At the PET-OMat-S+D3(BJ) (machine-learned potential) level, a sheet of 1T-HfS2 (P-3m1) (1 layer) shows an E$_{form}$ of -1.61 eV per atom.
According to MACE-MPA-0 (machine-learned potential), TiSnBa$_2$O$_6$ (P4/mmm, No. 123) has an E$_{form}$ of -2.77 eV per atom.
At the r²SCAN level, a free-standing 2D crystal of H$_4$CdZnO$_4$ (P2/m, No. 10) (1 layer) (remark: doubtful: it includes the strain energy of another functional's geometry) shows an E$_{form}$ of -1.16 eV per atom.
According to PET-OMat-S (machine-learned potential), K4MnZnTe4 (I222) has an E$_{form}$ of -0.84 eV per atom.
According to PBE+D3(BJ), α-titanium nitride iodide (Pmmn, No. 59) has an E$_{form}$ of -1.33 eV per atom.
At the LDA level, Al$_2$NP (R-3m, No. 166) (remark: doubtful: it includes the strain energy of another functional's geometry) shows an E$_{form}$ of -0.64 eV per atom.
According to PET-MAD-S 1.6 (machine-learned potential), BiAsF$_{10}$ (P4/m, No. 83) (remark: doubtful: it includes the strain energy of another functional's geometry) has an E$_{form}$ of -2.02 eV per atom.
At the SevenNet-0 (machine-learned potential) level, In$_2$AlSc$_3$N$_6$ (Cm, No. 8) shows an E$_{form}$ of -1.03 eV per atom.
At the r²SCAN level, D019 AlZr$_3$ shows an E$_{form}$ of -0.31 eV per atom.
At the GGA-PBE level, MoP (molybdenum monophosphide) (P-6m2, No. 187) shows an E$_{form}$ of -0.68 eV per atom.
Experimentally, SnSe (Pnma) has a formation enthalpy of -88.7 kJ/mol (298.15 K). According to r²SCAN, NaCl-type tin(II) selenide (remark: doubtful: it includes the strain energy of another functional's geometry) has an E$_{form}$ of -0.42 eV per atom.
At the WC level, Pd$_2$CaAs$_2$ (I4/mmm, No. 139) (remark: doubtful: it includes the strain energy of another functional's geometry) shows an E$_{form}$ of -0.75 eV per atom.
Experimentally, FeGa3 (P42/mnm) has a formation enthalpy of -99.2 kJ/mol, or -0.257 eV/atom (powder, 298 K, direct synthesis calorimetry). According to GGA-PBEsol, FeGa$_3$ (iron trigallide) (P4$_2$/mnm, No. 136) has an E$_{form}$ of -0.29 eV per atom.
At the r2SCAN+D3(BJ)-ATM level, Zn$_4$MgO$_5$ (I4/mmm, No. 139) (remark: doubtful: it includes the strain energy of another functional's geometry) shows an E$_{form}$ of -1.85 eV per atom.
At the rev-vdW-DF2 level, GeTiO3 (R-3) shows an E$_{form}$ of -2.47 eV per atom.
At the PET-OMAD-S (machine-learned potential) level, MgZn3Si4N8 (P1) shows an E$_{form}$ of -1.03 eV per atom.
According to PBE+rVV10L, a free-standing 2D crystal of Bi$_2$Sb$_2$Se$_3$Te$_3$ (Pm, No. 6) (1 layer) (remark: doubtful: it includes the strain energy of another functional's geometry) has an E$_{form}$ of -0.18 eV per atom.
According to AM05, Pt$_3$PdSr$_2$ (R-3m, No. 166) (remark: doubtful: it includes the strain energy of another functional's geometry) has an E$_{form}$ of -0.73 eV per atom.
At the PET-MAD-S 1.6 (machine-learned potential) level, MoW$_2$Si$_6$ (Fmmm, No. 69) shows an E$_{form}$ of -0.36 eV per atom.
According to PBE+D3(BJ), InGaS2 (R3m) has an E$_{form}$ of -0.64 eV per atom.
According to rev-vdW-DF2, Zn$_4$TeSe$_3$ (P-43m, No. 215) (remark: doubtful: it includes the strain energy of another functional's geometry) has an E$_{form}$ of -0.60 eV per atom.
According to PET-OMat-S (machine-learned potential), Cd$_2$SnTe$_3$ (I4/mmm, No. 139) has an E$_{form}$ of -0.29 eV per atom.
According to GGA-PBEsol, AlTi$_2$La$_3$O$_9$ (P-3m1, No. 164) (remark: doubtful: it includes the strain energy of another functional's geometry) has an E$_{form}$ of -3.26 eV per atom.
At the GGA-PBEsol level, TiSiO4 (Cmmm) (remark: doubtful: it includes the strain energy of another functional's geometry) shows an E$_{form}$ of -2.92 eV per atom.